Simulation summary

[DFT-PBEsol] Li2BiNbSe6 (P4/m, no. 83), pressure: 0.5 GPa: volumetric change = -0.871 %
[WC] ordered SnS0.5Se0.5, sheet: calculated direct band gap = 0.826 eV
[DFT (r2SCAN)] TaWMoS6 (P3m1), +0.75% biaxial strain in the (0001) plane: density of electronic states g(E) within roughly 0.2 eV on either side of the Fermi level = 0.257 states/eV per atom
[DFT-PBE] ZrTi2N3 (P-3m1, no. 164), -0.75% uniaxial deformation along [0001]: volume = 10 A^3/atom
[DFT (LDA)] ordered In0.5Ga0.5Sb (P3m1, no. 156), (10-10) in-plane biaxial strain of -3%, no out-of-plane cell relaxation (remark: without LO-TO splitting): ω_max(Γ) = 230 1/cm
[DFT (r2SCAN)] ordered YSc0.5Al0.5N2 (Cm, no. 8): electron band mass = 0.32 mₑ
[DFT-PBEsol] omega-niobium (P6/mmm, no. 191) (remark: doubtful: the average over energy may be far from the value at the Fermi level itself, and can even change the other way): density of electronic states g(E) within roughly 0.2 eV on either side of the Fermi level = 0.923 states/eV per atom
[DFT-PBE] TiRu2Ir (P4/mmm, no. 123) (remark: doubtful: it includes the strain energy of another functional's geometry): formation energy = -0.1 eV atom⁻¹
[DFT (LDA)] ZnSnN2 (zinc tin nitride) (R3m, no. 160): volume = 13 A^3/atom
[DFT (LDA)] ordered Co2Hf0.5Zr0.5Si2 (Cmmm, no. 65), +6.75% shear, axes [001] and [100]: density of electronic states g(E) within roughly 0.2 eV on either side of the Fermi level = 0.533 states/eV per atom
[WC] cubic double perovskite barium bismuthate: density of electronic states g(E) within roughly 0.2 eV on either side of the Fermi level = 0.079 states/eV per atom
[PBE+U] colquiriite-type LiCaCrF6: formation energy = -3.5 eV atom⁻¹
[DFT-PBE] Nd2Ti3Mn2Fe12 (R-3m, no. 166): formation energy = 0.0 eV atom⁻¹
[PBE+D3(BJ)] CuAsCl4 (C2/m), on the lattice of CuSbCl4: mean nearest-neighbor separation = 2.516 Å, mean As-site bond distance (CN = 6) = 2.543 Å
[PBE+D3(BJ)] 1T-platinum diselenide, -2% biaxial strain parallel to (0001) (remark: without LO-TO splitting): ω_max(Γ) = 221 1/cm
[DFT-PBEsol] PdNi7 (P2/m, no. 10), -1.5% biaxial strain parallel to (001): density of electronic states g(E) within roughly 0.2 eV on either side of the Fermi level = 1.624 states/eV per atom, spin polarisation in the vicinity of the Fermi level = -77.78 %, maximum local spin moment = 0.667 μB, E_strain = 7.498 meV/atom, average in-plane stress (tensile positive) = -7.365 GPa
[GW (G₀W₀@PBE)] ordered Zn0.5Cd0.5Te (P-4m2, no. 115): calculated direct band gap = 1.905 eV
[DFT (r2SCAN)] VSe (vanadium monoselenide) (Fm-3m, no. 225) (remark: not the ground state): volume = 20 A^3/atom; vs lab value: VSe (P63/mmc): volume = 16.59 Å³/atom (diffraction)
[DFT (r2SCAN)] ordered Sn0.125Si0.375Ge0.5 (R3m, no. 160), (0001) in-plane biaxial strain of -2.25%, no out-of-plane cell relaxation: density of electronic states g(E) within roughly 0.2 eV on either side of the Fermi level = 0.058 states/eV per atom
[DFT (r2SCAN)] ZrSiC2 (R3m, no. 160): ε(0) = 18
[DFT-PBEsol] HfTaCSi (R3m, no. 160): volume = 14 A^3/atom
[DFT-PBEsol] SnCdGe2Sb4 (Cm, no. 8): volume = 30 A^3/atom
[r2SCAN+D4] ordered Ca0.5Sr0.5O2 (C2/m, no. 12) (remark: doubtful): hole eff. mass (directional harmonic avg.) = 1.403 mₑ
[vdW-DF-cx] Na2H3CO4F (P21/m), +2% biaxial strain in the (010) plane, other dimensions held: electron band mass = 0.60 mₑ